Calculated properties

| formula | space group | system | theory | V/N [Å3/atom] | experiment |
|---|---|---|---|---|---|
| Cs$_{3}$Be$_{2}$AsS$_{2}$ | C2/m | - | HSE06+D3 | 26.6 | - |
| BaSr3Mg8N8 | P2/m | - | r2SCAN+rVV10 | 14.6 | - |
| NaLaTi3Bi5 | C2/m | - | r2SCAN+rVV10 | 26.3 | - |
| La5O4Se2F2 | R-3m | - | r2SCAN | 19.7 | - |
| TbZr$_{2}$Ru$_{3}$ | P4/mmm | - | r2SCAN | 18.1 | - |
| Ag$_{8}$Ru$_{8}$O$_{27}$ | P-1 | - | r2SCAN | 14.2 | - |
| In$_{2}$Si$_{2}$O$_{5}$ | Ibam | - | r2SCAN | 17.0 | - |
| Pd$_{5}$Cu$_{2}$Ge | Pbam | - | r2SCAN | 14.0 | - |
| Cd4(OH)S3Cl | P21/m | - | r2SCAN+rVV10 | 21.4 | - |
| Al$_{2}$O$_{3}$ | Imma | - | HSE06 | 9.2 | Al2O3 (R-3c): volume 8.50 Å³/atom (diffraction) |
| Cs$_{2}$Sr$_{2}$HfTi$_{2}$O$_{8}$F$_{2}$ | Fmm2 | - | r2SCAN+rVV10 | 14.9 | - |
| BeGeSi$_{29}$N$_{40}$ | Pm | - | r2SCAN | 10.3 | - |
| Ir$_{10}$BeZn$_{9}$ | Cm | - | r2SCAN | 13.7 | - |
| Cr2Al3SiC | Fd-3m | - | PBEsol | 12.6 | - |
| WC-type OsB | - | - | r2SCAN | 10.3 | - |
| Fe$_{2}$Ga | Pnma | - | r2SCAN | 12.4 | - |
| BaV$_{2}$O$_{6}$ | Pbcn | - | r2SCAN | 14.9 | - |
| tetragonal CoCuZn2Sb2 | I-42d, No. 122 | - | r2SCAN+rVV10 | 17.2 | - |
| Ag$_{11}$V$_{12}$O$_{36}$ | Cm | - | r2SCAN | 12.6 | - |
| Ta$_{3}$MoS$_{8}$ | Cm | - | r2SCAN+rVV10 | 19.1 | - |
| GaSe | C2/c | - | r2SCAN+rVV10 | 25.4 | GaSe (P63/mmc): volume 24.13 Å³/atom (diffraction) |
| GeI2 | P63/m | - | r2SCAN+rVV10 | 54.7 | GeI2 (P-6m2): volume 32.94 Å³/atom (diffraction) |
| ScCr$_{5}$Te$_{9}$ | P-3 | - | r2SCAN+rVV10 | 26.2 | - |
| Sr$_{3}$Pr$_{4}$O$_{9}$ | P-3m1 | - | r2SCANh | 16.6 | - |
| Hf2B3Sb | C2/m | no spin | r2SCAN+rVV10 | 13.8 | - |
| Li$_{2}$(NH$_{3}$)$_{2}$Te | C2/m | - | vdW-DF3-opt2 | 12.0 | - |
| Bi$_{15}$CuTi$_{15}$MoO$_{56}$ | C2 | - | r2SCAN | 12.8 | - |
| Sc2VO4(PO4) | I-4m2 | - | r2SCAN | 11.1 | - |
| La$_{8}$Ni$_{3}$CoO$_{16}$ | C2/m | - | r2SCAN | 13.6 | - |
| Hf$_{5}$Pb$_{2}$H$_{4}$ | I4/mmm | - | r2SCAN | 16.6 | - |
| Er$_{3}$O$_{3}$SeCl | R-3m | - | vdW-DF-cx | 17.3 | - |
| RaTiO$_{3}$ | Pbcm | - | HSE06 | 17.0 | - |